1. wurtzite beryllium oxide, vacancy-mediated oxygen self-diffusion, charge state +2: RPA+ on HSE06's orbitals (remark: not checked against measurements) barrier height for a single migration step of 2.68 Å (shortest jump length) 2.30 eV
2. orthorhombic nickel monosilicide, vacancy-mediated molybdenum diffusion on the nickel sublattice: r2SCAN migration energy along [0 1 0] 2.38 eV, highest transition state energy for dopant hopping 2.02 eV, upper bound on the 3D migration barrier 2.50 eV
3. C$_{2}$PtU$_{2}$ (I4/mmm): r2SCAN heat of formation -0.49 eV atom⁻¹
4. S$_{4}$Sc$_{3}$ (C2/m), dilute Cu solute: r2SCAN (remark: it replaces Sc; with a chemical potential of -2.62 eV for the replaced atom) solution energy E$_{sol}$ (elemental solute reference) 1.00 eV
5. AsInS$_{3}$ (Pnma), point defect N$_{\mathrm{S}}$, Wyckoff position 4c at (0.32, 0.25, 0.2), growth conditions giving the defect its lowest formation energy: r2SCAN+rVV10 with HSE06 band edges formation energy for E$_{F}$ in the middle of the band gap 2.75 eV
6. Au2GeS3 (Cmc21): r2SCAN+rVV10 electron affinity of an isolated layer 4.01 eV, vertical distance between the top and bottom atoms of a layer 3.81 Å, bulk interlayer spacing 5.76 Å, shortest interlayer contact distance d$_{min}$ 3.48 Å
7. AgVO$_{3}$·H$_{2}$O (Pnma), point defect Si$_{\mathrm{V}}$: HSE06 (remark: further charges may be stable) (0/-1) acceptor level above the valence band 0.94 eV, (0/-1) acceptor level below the conduction band 2.40 eV
8. B$_{5}$NaO$_{9}$Pb (P2$_{1}$/c), point defect N$_{\mathrm{O}}$, Wyckoff position 4e at (0.43, 0.63, 0.73): r2SCAN with HSE06 band edges ZPL position for electron capture by a center of charge 0 4.31 eV, lattice relaxation energy for electron capture by the 0 charge state 1.19 eV, mean energy of the phonons coupled to electron capture by a center of charge 0 99 meV, classical ΔE$_{b}$ for nonradiative electron capture at charge 0 2.05 eV, peak photon energy emitted if electron capture by the 0 charge state is radiative 3.12 eV, emission linewidth at room temperature for electron capture by the 0 charge state 0.83 eV
9. tin telluride (Pnma), point defect In$_{\mathrm{Sn}}$: DD-RSH-CAM (0/-1) acceptor level above the valence band 0.00 eV, (0/-1) acceptor level below the conduction band 0.35 eV
10. CaClSTl (R3m): r2SCAN+rVV10 nearest-neighbour bond length d(Ca–S) 2.78 Å, nearest-neighbour bond length d(Ca–Cl) 2.80 Å, nearest-neighbour bond length d(Tl–S) 2.98 Å
11. Cu$_{2}$In$_{2}$S$_{3}$Se (C2), point defect Cr$_{\mathrm{Cu}}$: r2SCAN with HSE06 band edges (+1/0) donor level above the valence band 0.92 eV, (+1/0) donor level below the conduction band 0.16 eV
12. B$_{2}$LaRu$_{3}$ (11$\bar{2}$1) surface (P6/mmm), half a plane of Ru termination above LaRu$_{2}$B$_{2}$: r2SCAN shift of the outer Ru atoms toward the vacuum, relative to the slab midplane -0.23 Å
13. YCuS2 (Pnma): r2SCAN V/N 20.7 Å3/atom [measured: volume 21.06 Å³/atom (diffraction)]
14. Be2GeSiAs4 (I-4): r2SCAN nearest-neighbour bond length d(Be–As) 2.25 Å, nearest-neighbour bond length d(Si–As) 2.37 Å, nearest-neighbour bond length d(Ge–As) 2.43 Å
15. Sc4O (Cmce), (001) surface, ending in half a plane of O over Sc: r2SCAN WF 3.72 eV
16. Cu$_{2}$SiSr (0001) surface (R$\bar{3}$m), Sr termination above Cu and, on the other side, Cu termination above Si: r2SCAN mean specific surface energy 0.88 J/m², mean surface stress (f$_{xx}$ + f$_{yy}$)/2 (tension positive) 0.5 N/m